First-principles data

Within r²SCAN, Mn₂VB₄ (Immm) is found to have a volume of 8.2 Å³ per atom.
VHfGe (I4/mmm) was studied in r²SCAN, where its volume equals 16.6 Å³ per atom.
Within r²SCAN, MnMo₃B₄ (Pm) is found to have a volume of 10.0 Å³ per atom.
Within r²SCAN, scandium monofluoride (Fm3̄m) (without spin polarization) is found to have a volume of 13.6 Å³ per atom.
Within r²SCAN, HfTaPd6 (P63/mmc) is found to have a volume of 15.5 Å³ per atom.
BiAg₃Se₄ (P2/c) was studied in r²SCAN+rVV10, where its volume equals 23.9 Å³ per atom.
Within r²SCAN, Mo₂Mg₄O₉ (C2/c) is found to have a volume of 10.6 Å³ per atom.
Within B3LYP, GaSi28C3 (I-43m) is found to have a volume of 18.5 Å³ per atom.
Mg₂B (P3̄m1) was studied in r²SCAN, where its volume equals 15.8 Å³ per atom.
TcTlO₃ (Pm3̄m) was studied in r²SCAN, where its volume equals 12.3 Å³ per atom.
Within r²SCAN+rVV10, InTc₂Zr₃ (P4/mmm) is found to have a volume of 19.0 Å³ per atom.
Within r²SCAN, Ru₁₅NbB₂₄ (P3m1) is found to have a volume of 9.4 Å³ per atom.
Within r²SCAN, InMo₂ (P3̄m1) is found to have a volume of 17.1 Å³ per atom.
Within r²SCAN, SrSiTeO6 (P312) is found to have a volume of 12.8 Å³ per atom.
ordered Cd₀.₅Zn₀.₅Se₀.₅S₀.₅ (R3m) was studied in HSE06+D3, where its volume equals 23.2 Å³ per atom.
CdSrSiSe₄ (Ama2) was studied in HSE06, where its volume equals 27.9 Å³ per atom.
Within r²SCAN, Hf15WO32 (Cm) is found to have a volume of 9.9 Å³ per atom.
Within r²SCAN+rVV10, Sc3SbSe2 (P-3m1) is found to have a volume of 21.7 Å³ per atom.
magnesium zirconate (R3̄) was studied in r²SCAN, where its volume equals 11.6 Å³ per atom.
Ga₂Y₆O (P2₁/c) was studied in r²SCAN, where its volume equals 24.9 Å³ per atom.
Measurements on PtLa2BaO5 (P4/mbm) find a volume of 15.73 Å³/atom (diffraction). PtLa₂BaO₅ (P4/mbm) was studied in r²SCAN, where its volume equals 15.8 Å³ per atom.
Co₂FeSc (R3̄m) was studied in r²SCAN, where its volume equals 13.6 Å³ per atom.
Within GGA-PBEsol, ScHf2N3 (P-3m1) is found to have a volume of 11.3 Å³ per atom.
Ag₂Nb₃ (I4/mmm) was studied in r²SCAN+rVV10, where its volume equals 17.5 Å³ per atom.